First-principles data

Formula & Symmetry & Case & Functional & Remark & Result & experiment \\
\hline
La$_{2}$Co$_{2}$I & P-6m2, no. 187 & - & PET-OMat-S (machine-learned potential) & without LO-TO splitting & top zone-centre optical mode 221 cm^-1 & - \\
NbMoCSi & R3m, no. 160 & -3.6% (11-20) biaxial strain & MS2 & - & DOS within ~0.2 eV of E$_{F}$ 0.721 states/eV per atom; average Fermi velocity 3.810 10⁵ m/s & - \\
cubic CaHfO$_{3}$ & - & external pressure of 6 GPa & r2SCAN & - & effective mass of electrons 0.50 m_e & - \\
TiAl3-type TaGa$_{3}$ & - & - & PBE & - & atomic volume 16.2 Å^3/atom & volume = 16.05 Å³/atom (diffraction) \\
Dy$_{2}$Ni$_{2}$Si & Fdd2, no. 43 & - & PBE & - & ΔE$_{f}$ -0.65 eV atom⁻¹ & - \\
TiSiC2 & P63mc & - & revPBE & - & orientationally averaged effective hole mass (harmonic average) 0.683 m_e & - \\
Hf2SSe2Te & P3m1 & at 2 GPa & PBE+D3(BJ) & - & relative volume change -4.798 % & - \\
CdZnW$_{2}$O$_{8}$ & P2, no. 3 & - & SevenNet-l3i5 (machine-learned potential) & - & atomic volume 12.4 Å^3/atom & - \\
Mg5In2 & C2/m & +2% biaxial strain in the (100) plane & PBEsol & doubtful & strain-induced change in total energy 3.879 meV/atom & - \\
hexagonal CdSe & - & - & PBE & - & atomic volume 29.9 Å^3/atom & volume = 28.05 Å³/atom (diffraction) \\
NbMoS$_{2}$Se$_{2}$ & P-6m2, no. 187 & - & GFN1-xTB (tight binding) & - & atomic volume 17.8 Å^3/atom & - \\
CdCuO$_{2}$ & P-4m2, no. 115 & - & SevenNet-l3i5 (machine-learned potential) & - & G$_{Hill}$ 27.15 GPa; Young's modulus (Voigt–Reuss–Hill average) 73.38 GPa; elastic stiffness coefficient c$_{11}$ 212.4 GPa; elastic stiffness coefficient c$_{12}$ 162.8 GPa; elastic stiffness coefficient c$_{13}$ 53.04 GPa; elastic stiffness coefficient c$_{33}$ 51.75 GPa & - \\
Cs$_{5}$Co$_{2}$FeO$_{6}$ & I-42d, no. 122 & - & r2SCAN & - & largest single-site spin moment (m$_{max}$) 3.810 μB & - \\
Hf$_{2}$TiS$_{5}$Se & - & 2D sheet & PBEsol & - & conduction band minimum below the vacuum level 5.56 eV & - \\
Ca$_{2}$In$_{2}$O$_{5}$ & C2/c, no. 15 & - & PBEsol & - & minimum optical phonon frequency ω$_{min}$ at the Γ point (imaginary modes negative) -177.6 cm^-1 & - \\
GeSb2S4 & - & sheet, +1% biaxial strain in its plane & RPBE & doubtful & ionization energy 4.96 eV & - \\